[PBE+D3(BJ)] Sb₂Se₂Te in Cm: cell length a = 7.115 Å, unit-cell edge length b = 4.106 Å, cell parameter along the c axis = 9.845 Å, density ρ = 6.293 g/cc, average nearest-neighbor distance = 2.907 Å, mean Se–neighbor distance (3 nearest neighbors) = 2.895 Å
[HSE06@PBE] monoclinic AlNbO4 in C2/m, (100) surface, 11.6 Å film: IP = 8.95 eV
[MACE-MPA-0 (machine-learned potential)] MgYTl in P-62m: volume per atom = 25.8 Å3/atom; vs experimental value: volume = 24.92 Å³/atom (diffraction)
[PET-OMat-S (machine-learned potential)] AlGaInAs₃ in Cm: heat of formation = -0.34 eV atom⁻¹
[AM05] monteponite (CdO), (001) facet, 11.8 Å film (remark: doubtful): electronic density of states near the Fermi level (within about 0.2 eV) = 0.054 states/eV per atom
[HSE06@PBE] ZnS in Cm, Cd incorporated on the Zn sublattice (site 5 of 5), 1 in 15: calculated widest gap in the density of states around E_F = 3.262 eV, calculated HOMO-LUMO gap = 3.262 eV; vs experimental value: undoped ZnS (β, zincblende, F-43m): band gap = 3.84 eV
[PET-OMat-S (machine-learned potential)] AlIn2Ga3N6 in C2/m: volume per atom = 10.7 Å3/atom
[PBE] TaSiAs in P4/nmm, neutral Ta-on-As antisite, 24-atom cell, from the pure elements: E_form = 3.07 eV